Computed values

- Al₂NP (R3m): rSCAN calculated energy gap 0.0 eV
- RbRhTe₂ (R3̄m): M11-L (remark: doubtful) directionally averaged hole effective mass (harmonic mean) 0.926 mₑ
- LiIBr₂ (P6₃/mmc): SCAN electron band mass 0.37 mₑ
- RbKPtH₂ (R3m): r2SCAN meta-GGA formation enthalpy -0.4 eV atom⁻¹
- copper germanium sulfide (Imm2), +2.4% [001] uniaxial strain: optB88-vdW average DOS within approximately ±0.2 eV of the Fermi level 0.078 states/eV per atom
- Nb4Mo (I4/m), +1% biaxial strain in the (001) plane, other dimensions held: r2SCAN meta-GGA (remark: without LO-TO splitting) ω_max(Γ) 212 cm-1
- CaZnSn (P6₃/mmc): HSEsol calculated energy gap 0.0 eV
- In₂Al₃As₃P₂ (R3m), P = 4.5 GPa: HSE06 hybrid DFT calculated smallest valence-to-conduction band gap at the same k-point 2.566 eV
- Y₄AgZn (P4/mmm): DFT (PBEsol) average DOS within approximately ±0.2 eV of the Fermi level 1.418 states/eV per atom, G_VRH 28.96 GPa, aggregate Young's modulus Y (VRH) 73.90 GPa, C11 82.11 GPa, C12 41.85 GPa, C13 41.37 GPa
- platinum digermanide (Pnnm), +3.6% [001] uniaxial strain, lateral dimensions fixed: DFT (PBEsol) (remark: without LO-TO splitting) ω_max(Γ) 238 cm-1
- Cd₃PCl₃ (Pm): r2SCAN meta-GGA formation enthalpy -0.9 eV atom⁻¹
- ZrGeO4 (C2221): DFT (PBEsol) mean high-frequency relative permittivity 2.379, n_∞ (orientational average) 1.542
- RuNiCuGa (F4̄3m): HISS calculated energy gap 0.0 eV
- MnIn (P6/mmm): HSE06 hybrid DFT calculated energy gap 0.0 eV
- chalcopyrite ZnSiP2 (I-42d), +1% biaxial strain in the (001) plane: MACE-MPA-0+D3(BJ) (machine-learned potential) cell volume per atom 19 Å^3/atom
- Rb₃RhH₆ (Fm3̄m), -2.4% [110] uniaxial strain, lateral dimensions fixed: r2SCAN meta-GGA mean NN distance 2.035 Å, min. H–1NN distance 1.660 Å, longest H–neighbour distance in the first coordination sphere 1.664 Å
- TaW₄Mo (Pm): DFT (PBEsol) (remark: doubtful: it relaxed to a cell whose proportions differ from the given one's by over 8%) average DOS within approximately ±0.4 eV of the Fermi level 0.429 states/eV per atom, maximum zone-centre vibrational frequency of the computational cell 260.5 cm-1
- NiIrCo₂ (F222): HISS (remark: doubtful: the cell isn't fully relaxed) cell volume per atom 13 Å^3/atom
- MgY₂Al₇ (P4̄m2): PET-OMat-S (machine-learned potential) formation enthalpy -0.2 eV atom⁻¹
- SnSeS (I2₁2₁2₁): DFT (PBEsol) formation enthalpy -0.3 eV atom⁻¹
- Ge₂Se (Cmcm), P = 2 GPa: DFT-LDA (remark: without LO-TO splitting) ω_max(Γ) 305 cm-1
- cubic indium nitride, -1.2% [111] uniaxial strain: r2SCAN meta-GGA cell volume per atom 16 Å^3/atom [experiment: unstrained InN (P63mc): volume = 15.39 Å³/atom (diffraction)]
- CaMgGe (P6₃/mmc): HISS C33 39.55 GPa, C44 43.38 GPa, Poisson's ratio (Voigt–Reuss–Hill average) 0.180, longitudinal sound speed in the polycrystalline material 5.279 km s⁻¹, shear sound speed (polycrystalline) 3.299 km s⁻¹, Debye temperature from elastic wave velocities 377.5 K
- Ta₂AgCu (P4mm): r2SCAN meta-GGA formation enthalpy 0.3 eV atom⁻¹